Computed values

compound	symmetry	case	method	remark	result	experiment
Cd5 S3 Se1 Te1	R3m	-	MS-PBEl	doubtful: the gap is so narrow that the bands may be inverted	hole eff. mass (directional harmonic avg.) 0.234 m₀	-
intermetallic PdCu5	P-62m	at the lattice parameters of PdZn5	DFT-PBEsol	-	electron-phonon resistivity at 300 K 4.9 μΩ-cm	-
cesium potassium hydride (Cs3KH4)	Pm-3m	-	DFT-HSE06	-	bulk modulus B0 10 GPa	-
AuPd2Sn2Sb	R-3m	on the lattice of AuIn2Sn2Sb	DFT-HSE06	-	calculated band gap 0.00 eV	-
At3 Ca1 Rb1	P63/mmc	-	DD-r2SCANH	-	calculated smallest direct gap 4.493 eV	-
copper scandium aluminum chloride (Cu2ScAlCl8)	C2	-	r2SCAN+D3(BJ)	-	static relative permittivity 4.9	-
Ga5 In1 P5 Sb1	P3m1	-	vdW-DF3-opt1	-	average volume per atom 22.5 Å³ per atom	-
mercury tin selenide (HgSnSe)	P3m1	-	DFT-HSE06	-	CBM effective mass 0.22 m₀	-
pseudobrookite Sc2TiO5	-	-	DFT-PBEsol	-	average volume per atom 12.3 Å³ per atom	-
scandium gallium zirconium nitride (Sc2GaZr3N6)	C2/m	-	DFT-HSE06	-	near-Fermi-level density of states (DOS, window half-width ≈ 0.4 eV) 0.187 states/eV per atom; highest Gamma-point phonon wavenumber of the calculated cell 577.3 1/cm; formation energy referenced to the P4/mmm phases of ScZrN2 and GaZrN2 15.92 meV per atom	-
AlB2-type HfB2	P6/mmm	+2% uniaxial strain along [1-100]	rVV10	without LO-TO splitting	maximum zone-center phonon frequency (no LO-TO splitting) 790 1/cm	-
intermetallic SrPdCu4	F-43m	-	HISS+SOC	-	average volume per atom 16.0 Å³ per atom	-
Pd3Zn	Pmmm	-	vdW-DF-cx	-	average Fermi velocity 3.109 10⁵ m/s	-
C1 Ca1 N2	C2/m	-	PET-OMAD-S (machine-learned potential)	-	bulk modulus B0 71 GPa	-
CsLiH2	R3m	-	DFT-PBEsol	-	hole eff. mass (directional harmonic avg.) 0.825 m₀	-
strontium iron lead oxide (Sr3Fe2PbO9)	P-3m1	-	vdW-DF2	-	near-Fermi-level density of states (DOS, window half-width ≈ 0.4 eV) 0.275 states/eV per atom; spin polarization P close to the Fermi level -30.81 %; maximum local spin moment 2.985 μB	-
O4 Sb1 Ta1	I41/a	-	MACE-MPA-0+D3(BJ) (machine-learned potential)	without LO-TO splitting	maximum zone-center phonon frequency (no LO-TO splitting) 744 1/cm	-
C1 Hf2 N2 W2	Imm2	-	MACE-MPA-0 (machine-learned potential)	-	E_form -0.75 eV/atom	-
Ge1 Lu3 Se2	Immm	-	optB86b-vdW	-	near-Fermi-level density of states (DOS, window half-width ≈ 0.2 eV) 0.258 states/eV per atom	-
Cd2ZnSSe2	P3m1	-	Stillinger-Weber (force field)	without LO-TO splitting	maximum zone-center phonon frequency (no LO-TO splitting) 421 1/cm	-
Pb4Hg2Se2TeS3	C2	-	WC	-	CBM effective mass 0.27 m₀	-
B1 Be2 F2 K1 O3	R32	(10-10) in-plane biaxial strain of -1.5%	DFT-r2SCAN	-	calculated smallest direct gap 7.042 eV	unstrained B1 Be2 F2 K1 O3 (R32): optical gap 8.43 eV (UV absorption edge)
intermetallic Ba2AuIn3	Cm	biaxially strained by +3% in the (001) plane, cell otherwise fixed	DFT-HSE06	-	near-Fermi-level density of states (DOS, window half-width ≈ 0.2 eV) 0.535 states/eV per atom; strain energy 14.58 meV per atom; average in-plane stress (tensile positive) 2.308 GPa	-
C1 Hf3 O2	Immm	(001) in-plane biaxial strain of -1%	DFT-r2SCAN	-	longest O–neighbour distance in the first coordination sphere 2.424 Å; strain component in the direction normal to (001) 1.120 %	-
gallium arsenide (GaAs)	P63/mmc	-	MS1	-	average volume per atom 19.0 Å³ per atom	GaAs (F-43m): volume 22.59 Å³/atom (diffraction)
intermetallic Nb2W5	R-3m	(0001) in-plane biaxial strain of -0.5%	DFT-HSE06	-	average volume per atom 16.2 Å³ per atom	-
silver zinc lead selenide (Ag2ZnPbSe4)	I-4	-	SevenNet-0 (machine-learned potential)	-	single-crystal elastic constant C44 10.52 GPa; νH 0.425; longitudinal wave velocity of the polycrystalline aggregate 3.040 km/s; polycrystalline shear wave velocity 1.099 km/s; elastic-constant Debye temperature TD 122.1 K	-
intermetallic Fe2Co3Sn	P-3m1	-	DFT-HSE06	without LO-TO splitting	maximum zone-center phonon frequency (no LO-TO splitting) 282 1/cm	-
BiS2	C2/c	-	PET-OMat-S (machine-learned potential)	without LO-TO splitting	maximum zone-center phonon frequency (no LO-TO splitting) 434 1/cm	-
cubic CaSiO3 perovskite	Pm-3m	-	r2SCAN+D3(BJ)-ATM	-	static relative permittivity 19.3	CaSiO3 (pseudo-wollastonite (α)): static permittivity 6.82 (ceramic, microwave frequency)
intermetallic WPd3In2	P4/mmm	-	SCAN+rVV10	-	calculated band gap 0.00 eV	-
rubidium tantalum oxide (Rb3TaO8)	I-42m	-	DFT (LDA)	-	average volume per atom 15.3 Å³ per atom	volume 16.76 Å³/atom (diffraction)